Computed values

compound  symmetry  case  functional  remark  result  measured
CuSi2P3  Imm2  -  PET-OMAD-S (machine-learned potential)  -  enthalpy of formation -0.24 eV atom⁻¹  -
ZnHg3S2Te2  Pmm2  biaxially strained by -1.2% in the (001) plane  hybrid DFT (HSE06)  -  calculated direct band gap 0.168 eV  -
Sn2CdMgO6  Pm  -  DFT (PBEsol)  doubtful  harmonic average of the effective mass of holes over crystal directions 1.647 mₑ  -
MgCs2Cl4  I4/mmm  -  DFT (PBEsol)  -  softest optical mode frequency at q = 0 (negative if unstable) 46.85 cm⁻¹; directionally averaged lattice thermal conductivity κ_L at 300 K 0.971 W m⁻¹ K⁻¹; κ_L (⊥ c, 300 K) 1.133 W m⁻¹ K⁻¹; κ_L along the c axis at 300 K 0.646 W m⁻¹ K⁻¹; κ_l,avg (300 K, no isotope scattering) 0.979 W m⁻¹ K⁻¹  -
Sr2CaWO6  C2/m  -  r²SCAN+rVV10  -  mean atomic volume 13.7 A^3/atom  Sr2CaWO6 (P21/c): volume 13.84 Å³/atom (293 K, diffraction)
AlPt3  Pm-3m  -  PET-MAD-S 1.6 (machine-learned potential)  without LO-TO splitting  ω_max(Γ) 211 cm⁻¹  -
Cu2STe  P-4m2  -  PET-OMat-S (machine-learned potential)  -  bulk modulus B_0 71 GPa  -
NbCo2Pt  Fm-3m  -  r²SCAN+SOC  -  near-Fermi-level density of states (DOS, window half-width ≈ 0.2 eV) 0.886 states/eV per atom; maximum site-projected spin moment 1.828 Bohr magnetons; largest absolute orbital contribution to an atom's magnetic moment 0.063 Bohr magnetons  -
V3IrRh2  C2/m  -  OFR2  -  enthalpy of formation -0.43 eV atom⁻¹  -
Mg3Hf2ZrO9  Cmmm  -  rVV10  doubtful: it includes the strain energy of another functional's geometry  enthalpy of formation -2.85 eV atom⁻¹  -
Cd3Mg2S4Se  Imm2  +1.5% equibiaxial strain in (001), other strain components zero  HSEsol  -  calculated band gap 2.41 eV  -
TiTaNbIr  F-43m  -1% biaxial strain in the (001) plane  PET-MAD-S 1.6 (machine-learned potential)  -  softest optical mode frequency at q = 0 (negative if unstable) 128.5 cm⁻¹  -